When MnCaGe (P4/nmm) is measured, the volume is 21.53 Å³/atom (diffraction). According to r²SCAN, MnCaGe (P-62m, hexagonal) has an average volume per atom of 21.0 A^3/atom.
At the r²SCAN level, Nb2MgO4 (P-31m, trigonal) shows an average volume per atom of 11.2 A^3/atom.
At the r2SCAN+rVV10 level, ReGaI6 (P-1, triclinic) shows an average volume per atom of 42.5 A^3/atom.
According to r²SCAN, half-Heusler IrTaGe has an average volume per atom of 17.9 A^3/atom.
According to r²SCAN, FeReWB6 (Pnma, orthorhombic) has an average volume per atom of 8.8 A^3/atom.
According to r²SCAN, GaScO (P2_1/c, monoclinic) has an average volume per atom of 14.3 A^3/atom.
At the r²SCAN level, ScTa3N6 (Pmc21) shows an average volume per atom of 10.2 A^3/atom.
At the r²SCAN level, Sc3N (R-3m, rhombohedral) shows an average volume per atom of 18.1 A^3/atom.
According to r2SCAN+rVV10, Ag3Sc2Sb3 (R3c, rhombohedral) has an average volume per atom of 23.5 A^3/atom.
According to r2SCAN+rVV10, ZrO7N2 (P2_1/m, monoclinic) has an average volume per atom of 13.1 A^3/atom.
According to r2SCAN+U, Tc8Mn3Cu3Ca2O24 (P-4m2, tetragonal) has an average volume per atom of 10.8 A^3/atom.
According to r²SCAN, HfTa2W4 (R-3m) has an average volume per atom of 17.9 A^3/atom.
At the r2SCAN+rVV10 level, MgLa2S4 (I-42d, tetragonal) shows an average volume per atom of 22.7 A^3/atom.
According to r²SCAN, InGe3N5 (Cc, monoclinic) has an average volume per atom of 13.0 A^3/atom.
At the r2SCAN+rVV10 level, Te2S5 (P2/c, monoclinic) shows an average volume per atom of 27.4 A^3/atom.
According to r²SCAN, Pd2CuF6 (P-1, triclinic) has an average volume per atom of 13.2 A^3/atom.